Compound	Space group	System	Method	Remark	Result	expt.
rock-salt LiBr	No. 225	-	LAK	-	lattice constant a 5.518 Å	a = 5.49 Å (NaCl structure, x-ray diffraction)
lillianite Pb$_3$Bi$_2$S$_6$	-	structure relaxed with r2SCAN+rVV10	RPA	-	bulk modulus 52 GPa	-
cubic Laves phase NdIr$_2$	-	-	PBE0	-	formation energy -0.80 eV/atom	formation enthalpy -203 kJ/mol (give or take 0.016, by direct synthesis calorimetry)
GdAg$_2$	No. 139	-	BLYP	in its own antiferromagnetic order	net magnetic moment 0.00 μB/atom	-
CuCd(SeO$_3$)$_2$	No. 14	-	BEEF-vdW	-	volume 16.0 Å³/atom	volume 14.13 Å³/atom (293 K, diffraction)
RbClO$_3$	No. 160	-	DFT-LDA	-	lattice constant a 5.877 Å; lattice constant c 7.770 Å	a = 6.092, c = 8.129 Å (KBrO3 type)
half-Heusler HfPdSn	No. 216	-	DFT (PBE)	-	calculated least direct gap 1.27 eV	-
tetragonal Cr$_5$Si$_3$	-	-	DFT-LDA	-	spin moment of Cr 0.00 μB; spin moment of Si 0.00 μB	-
TeCl4	C2/c	-	MACE-MPA-0 (a learned potential that was trained on PBE), at its own relaxed structure and not DFT's	-	volume 36.6 Å³/atom	volume 29.59 Å³/atom (173 K, diffraction)
L12 LuPt$_3$	-	-	HSEsol	-	net magnetic moment 0.07 μB/atom	-
Na$_2$CdSnS$_4$	No. 5	-	r2SCAN+rVV10	-	formation energy -0.94 eV/atom	-
γ-CuBr	-	-	revPBE+D3	-	static dielectric constant 7.7	static permittivity 7.9 (γ, 298 K)
La3S4	I-43d	-	rev-vdW-DF2	-	volume 23.4 Å³/atom	volume 23.52 Å³/atom (diffraction)
hexagonal MgB$_2$	-	-	PBE0	-	isotropic shear modulus 127 GPa; isotropic Young's modulus 299 GPa; isotropic Poisson's ratio 0.175; elastic constant C11 436 GPa; elastic constant C12 71.7 GPa; elastic constant C13 23.6 GPa	shear modulus 115.3 GPa (ceramic, resonant ultrasound spectroscopy), Young's modulus 273.5 GPa (ceramic, resonant ultrasound spectroscopy), Poisson's ratio 0.183 (ceramic, resonant ultrasound spectroscopy)
CoSb$_3$ skutterudite	-	-	HSE06+D3	-	isotropic shear modulus 76.0 GPa; isotropic Young's modulus 185 GPa; isotropic Poisson's ratio 0.214; elastic constant C11 237 GPa; elastic constant C12 43.2 GPa; elastic constant C13 43.2 GPa	shear modulus 60 GPa (skutterudite, 298 K, 99% dense), Young's modulus 148 GPa (skutterudite, 298 K, 99% dense), Poisson's ratio 0.23 (skutterudite, 298 K, 99% dense)
Tl$_2$SnS$_3$	No. 12	-	BEEF-vdW	-	volume 30.5 Å³/atom	volume 27.15 Å³/atom (diffraction)
BaHgS2	Pmc21	-	r2SCAN+rVV10	-	calculated band gap 1.44 eV	-
SrCu2O2	I41/amd	-	r2SCAN+rVV10	-	formation energy -1.55 eV/atom	-
NaSmP2S6	P21/c	-	r2SCAN-L	-	volume 22.1 Å³/atom	volume 21.80 Å³/atom (diffraction)
rock-salt MnO	-	-	LAK	-	formation energy -1.97 eV/atom	formation enthalpy -384.9 kJ/mol (298 K, nonstoichiometric compound)
BaNd$_2$Ti$_3$O$_{10}$	No. 11	-	r2SCAN0	it relaxed far from the starting structure	formation energy -3.62 eV/atom	-
Fe3Al2Si4	Cmcm	-	HSEsol	-	lattice constant a 3.571 Å; lattice constant b 12.021 Å; lattice constant c 9.890 Å	a = 3.669, b = 12.385, c = 10.147 Å (293 K, diffraction, on the paper's own axes)
BaMn$_2$Sb$_2$	No. 139	-	rev-vdW-DF2	-	calculated band gap 0.11 eV	band gap 0.41 eV (tetragonal ThCr2Si2-type, four-probe electrical resistivity)
Bi2Fe4O9	Pbam	-	PBE0	-	calculated band gap 4.36 eV	optical gap 2.13 eV (mullite-type, powder, direct transition, calcined above 873 K, diffuse reflectance)